First-principles data

When CsGaS2-mC16 in C2/c is calculated with an optimally tuned hybrid (PBE-based, with a spin-orbit correction), the calculated excess of the least direct gap over the band gap, by the optimally tuned hybrid is 0.02 eV. We ran VASP (mBJ) on 0.5 µm of InP, doped to 3e16 cm⁻³ and found that its breakdown voltage is 27.6 V, its log10 of the tunnelling current at breakdown is -13 A/cm², its electrons' drift velocity at breakdown is 0.532 10⁷ cm/s and its field at which holes ionise 10⁴ times per cm is 0.437 MV/cm. When Li$_{2}$OsO$_{5}$ in No. 5 is calculated with r2SCAN+rVV10, the volume is 11.4 Å³/atom. When Be3Ga7AlI16 in P1 (gap: HSE06, wavelength: 589, thickness: 500) is calculated with r2SCAN+rVV10 with independent particles and HSE06's gap, where absorption reaches 1 per μm, the photon energy at which absorption reaches 1 per μm is 3.07 eV. When TaAsS$_{2}$ in No. 166 is calculated with r²SCAN (remark: the magnetic order is undecided), the largest atomic moment is 0.32 μB, the magnetisation is 0.09 T, the size of the spin polarisation at Fermi level is 61 % and the lead of parallel spins over the best other order is 0.0 meV per magnetic atom. We ran PET-MAD corrected by rev-vdW-DF2, by classical dynamics on K$_{2}$CuRhCl$_{6}$ in No. 148 (element: Cu, temperature: 600, vacancies: 0) (remark: an upper limit) and found that its log tracer diffusion coefficient of Cu (or its upper limit) at 600 K in the perfect crystal is -6.16 log₁₀ of cm²/s and its log10 of Cu's ionic conductivity (or its upper limit) at 600 K in the perfect crystal, in dynamics under a potential corrected by DFT is -2.08 S/cm. We ran r2SCAN+rVV10 on TlAlSi$_{2}$As$_{4}$ in No. 46 and found that its volume is 27.5 Å³/atom. When Li2HfN2 in P-3m1 is calculated with r²SCAN, the volume is 9.9 Å³/atom. We ran our DFT code (PBEsol) on Si: the Si(001) surface with 3 Al and 1 O added, structure f13a5f and found that its energy from the start is 0.34 eV. When MgCuSi in No. 129 is calculated with r²SCAN, the formation energy is -0.16 eV/atom. We ran r²SCAN on MgBeC in No. 129 and found that its bulk modulus is 145 GPa. When CsNaO in P4/nmm is calculated with r²SCAN, the magnetic moment is 0.00 μB/atom. We ran r²SCAN on the (310) Th$_{4}$CN$_{3}$ surface in No. 221 and found that its surface energy is 1.45 J/m2. We ran r2SCAN+rVV10 on K3Ir4As4 in I-43m and found that its formation energy is -0.32 eV/atom. When IrTe$_{2}$ in No. 62 is calculated with r²SCAN, the volume is 24.5 Å³/atom. Measurements on IrTe2 (C2) find a volume of 23.77 Å³/atom (100 K, diffraction). When Be$_{3}$HCO$_{3}$(OH) in No. 6 is calculated with DD-r2SCANH, the calculated band gap is 8.51 eV. When NdCdSn in Pnma is calculated with r²SCAN, the density is 7.80 g/cm³, the energy above competing phases is 38 meV/atom and the states at Fermi level is 0.58 per eV per atom. When Sr2Pd2In in C2/c is calculated with r²SCAN, the formation energy is -0.71 eV/atom. We ran r²SCAN on Mg$_{2}$Ni$_{2}$Sn in No. 127 and found that its formation energy is -0.14 eV/atom. We ran r²SCAN on anti-K2NiF4-type K$_{4}$OBr$_{2}$ and found that its calculated least direct gap is 1.40 eV. When the (10-10) Ba$_{2}$RhTaO$_{6}$ surface in No. 164 is calculated with r²SCAN, the surface energy is 0.42 J/m2. When KAc$_{3}$P$_{2}$Te$_{2}$ in No. 166 is calculated with r2SCAN+rVV10, the volume is 35.4 Å³/atom. When SrCo$_{2}$Ge$_{2}$ in No. 139 is calculated with PBE, the formation energy is -0.42 eV/atom. When the (110) BaPtGa surface in No. 198 is calculated with r2SCAN+rVV10, the surface energy is 0.84 J/m2. We ran VASP (RPBE) on the bimetallic Ru/Re(0001) surface subjected to −2% strain at a temperature of 180 °C and found that its d-band centre is -1.39 eV, its lowest exchange energy with the second layer is 0.36 eV, its CO adsorption energy is -1.50 eV and its CO coverage is 0.29 ML. When Tl2Zn3O4 in C2/c is calculated with HSE06, the calculated band gap is 2.46 eV. When Rb2SiF6:Mn⁴⁺ at 4 GPa is calculated with our DFT code and PySCF (periodic CASCI), the ²E level is 1.804 eV, the Stokes shift of ⁴T2 is 0.411 eV and the emission energy is 1.804 eV. When the (101) surface of BiTh2N2 in I4/mmm is calculated with r2SCAN+rVV10, the work function is 3.96 eV. When LaYS3 in Pnma is calculated with r2SCAN+rVV10, the density is 4.29 g/cm³, the energy above competing phases is 26 meV/atom and the cohesive energy is 6.04 eV/atom. When the (0001) surface of Hf9Pb4C6 in R-3m is calculated with r2SCAN+rVV10, the work function is 4.90 eV. We ran r2SCAN+rVV10 on Li$_{3}$P in No. 225 and found that its density is 1.66 g/cm³, its energy above competing phases is 33 meV/atom and its cohesive energy is 2.86 eV/atom. As measured, Li3P (Na3As type, P63/mmc) has a density of 1.43 g/cm³ (298 K). When Ni$_{2}$RhPt$_{2}$ in No. 107 is calculated with r²SCAN, the magnetic moment is 0.70 μB/atom.